{"compound": "hexagonal Ga2SeTe", "space_group": "P-6m2", "system": "P-6m2 ordering, 5% unlike pairs", "method": "HSE06@PBE", "computed band gap [eV]": 0.91, "measured": "GaTe0.5Se0.5 (alloy, monoclinic, C2/m): band gap = 1.8 eV (nanostructure, photoluminescence)"}
{"compound": "Hf2PtNiSi2", "space_group": "P21/m", "method": "SevenNet-l3i5 (machine-learned potential)", "shear modulus (Hill average) [GPa]": 59.04, "Young's modulus (Hill average) [GPa]": 159.6}
{"compound": "MnCoNi6", "space_group": "P4/mmm", "system": "+0.8% biaxial strain in the (001) plane", "method": "PBEsol", "density of states at the Fermi level [states/eV per atom]": 1.096, "spin polarisation near the Fermi level [%]": -65.30, "largest spin moment on one atom [μB]": 3.189, "energy relative to the unstrained cell [meV/atom]": 0.995, "mean in-plane stress, positive in tension [GPa]": 2.253}
{"compound": "rhombohedral Al4InP5", "space_group": "R3m", "system": "-1% uniaxial strain parallel to [0001]", "method": "PBE", "hole mass (harmonic mean over directions) [m_e]": 0.374, "energy relative to the unstrained cell [meV/atom]": 0.953, "uniaxial stress, positive in tension [GPa]": -1.376}
{"compound": "tetragonal CoNi4Si10", "space_group": "I4/m", "system": "[001], [100] shear strain component = +1.5%", "method": "r2SCAN", "computed band gap [eV]": 0.00}
{"compound": "orthorhombic CoNiScY", "space_group": "Pmc2_1", "method": "PW91", "remark": "doubtful: it includes the strain energy of another functional's geometry", "formation energy [eV/atom]": -0.35}
{"compound": "trigonal C2SiTi", "space_group": "P3m1", "system": "-2.4% (0001) biaxial strain", "method": "PET-OMAD-S (machine-learned potential)", "energy relative to the unstrained cell [meV/atom]": 13.83, "mean in-plane stress, positive in tension [GPa]": -8.497}
{"compound": "orthorhombic AlBi3EuSr2", "space_group": "Cmce", "method": "PBE+U", "lattice constant a [Å]": 20.98, "lattice constant b [Å]": 7.075, "lattice constant c [Å]": 13.88}
{"compound": "orthorhombic AsBaCaI", "space_group": "Pmm2", "method": "HSE06", "computed smallest direct gap [eV]": 1.665}
{"compound": "TiSnSe4", "space_group": "Imma", "system": "-1.5% biaxial strain in the (001) plane", "method": "PET-MAD-S 1.6 (machine-learned potential)", "volume [Å³/atom]": 24.5}
{"compound": "trigonal BiGeSb3Te7", "space_group": "P3m1", "system": "-0.75% (0001) biaxial strain", "method": "r2SCAN+rVV10", "lattice constant a [Å]": 4.264, "lattice constant c [Å]": 24.39, "density [g/cm³]": 6.660, "mean distance to the nearest neighbour [Å]": 3.013, "shortest distance from Sb to its first shell of neighbours [Å]": 2.994, "longest distance from Sb to its first shell of neighbours [Å]": 3.177}
{"compound": "orthorhombic AgF6MnRb", "space_group": "Imma", "method": "PBE+U", "formation energy [eV/atom]": -2.45}
{"compound": "orthorhombic BN2Sb", "space_group": "Amm2", "method": "HSE03", "computed band gap [eV]": 0.00}
{"compound": "trigonal CoFe3NiPt", "space_group": "P3m1", "method": "LDA", "lattice constant a [Å]": 3.973, "lattice constant c [Å]": 4.960, "density [g/cm³]": 11.76, "mean distance to the nearest neighbour [Å]": 2.369}
{"compound": "tetragonal AlBi2Ga", "space_group": "P-4m2", "system": "constrained to the GaAlSb2 lattice", "method": "PBE", "remark": "doubtful", "shear modulus (Hill average) [GPa]": 17.29, "Young's modulus (Hill average) [GPa]": 47.19, "elastic constant C11 [GPa]": 83.24, "elastic constant C12 [GPa]": 42.36, "elastic constant C13 [GPa]": 49.36, "elastic constant C33 [GPa]": 75.90}
{"compound": "Al2InGaO6", "space_group": "P-3m1", "system": "+2.25% uniaxial strain along [0001], other dimensions held", "method": "LDA", "mean electron effective mass [m_e]": 0.29}
{"compound": "rhombohedral BiO6Sc3", "space_group": "R3", "system": "+0.5% uniaxial strain parallel to [0001]", "method": "PBEsol", "volume [Å³/atom]": 12.6}
{"compound": "trigonal SSeZr", "space_group": "P3m1", "method": "PBE+D3(BJ)", "density [g/cm³]": 4.880, "mean distance to the nearest neighbour [Å]": 2.595, "lattice constant a [Å]": 3.680, "lattice constant c [Å]": 5.868, "mean distance from the Zr site to its 6 nearest neighbours [Å]": 2.618}
{"compound": "monoclinic GeSiTi", "space_group": "C2/c", "system": "+0.5% uniaxial strain parallel to [100]", "method": "r2SCAN", "density of states within about 0.2 eV of the Fermi level [states/eV per atom]": 0.339}
{"compound": "tetragonal Br2Sr", "space_group": "P4_2/mnm", "system": "constrained to the CaBr2 lattice", "method": "AM05", "lowest optical phonon at the zone centre (negative if imaginary) [cm⁻¹]": -42.22}
{"compound": "orthorhombic C2NbSi2TiZr2", "space_group": "Pmm2", "system": "+0.8% (010) biaxial strain", "method": "MACE-MPA-0 (machine-learned potential)", "energy relative to the unstrained cell [meV/atom]": 1.317, "mean in-plane stress, positive in tension [GPa]": 1.719}
{"compound": "wurtzite TeZn", "system": "+3% (0001) biaxial strain", "method": "r2SCAN", "energy relative to the unstrained cell [meV/atom]": 16.12, "mean in-plane stress, positive in tension [GPa]": 2.910}
{"compound": "HfTa2N3", "space_group": "P-3m1", "method": "MACE-MPA-0 (machine-learned potential)", "formation energy [eV/atom]": -1.24}
{"compound": "monoclinic Ge7Pb3Si4", "space_group": "Cm", "method": "PET-OMat-S (machine-learned potential)", "bulk modulus [GPa]": 50}
{"compound": "orthorhombic GeO4Ti", "space_group": "Cmmm", "method": "PBE", "shear modulus (Hill average) [GPa]": 116.5, "Young's modulus (Hill average) [GPa]": 293.4, "Poisson's ratio (Hill average)": 0.260, "longitudinal speed of sound in a polycrystal [km/s]": 8.489, "transverse speed of sound in a polycrystal [km/s]": 4.836}
{"compound": "hexagonal GeO4Si", "space_group": "P6_3", "method": "HSE06@PBE", "computed band gap [eV]": 6.28}
{"compound": "MoSe2", "system": "2D sheet, -1.5% in-plane biaxial strain", "method": "PBE", "energy relative to the unstrained cell [meV/atom]": 6.517, "mean in-plane stress, positive in tension [N/m]": -2.140}
{"compound": "FeCoNi2", "space_group": "F-43m", "method": "r2SCAN", "formation energy [eV/atom]": -0.03}
{"compound": "rhombohedral InN8ScY6", "space_group": "R-3m", "method": "r2SCAN", "formation energy [eV/atom]": -1.77}
{"compound": "rhombohedral Al3InO6", "space_group": "R3", "method": "vdW-DF", "computed band gap [eV]": 3.91}
{"compound": "monoclinic N4Nb2WZr", "space_group": "Cm", "method": "MACE-MPA-0 (machine-learned potential)", "bulk modulus [GPa]": 294}
{"compound": "hexagonal C2GaV", "space_group": "P6_3mc", "method": "rSCAN", "computed band gap [eV]": 0.44}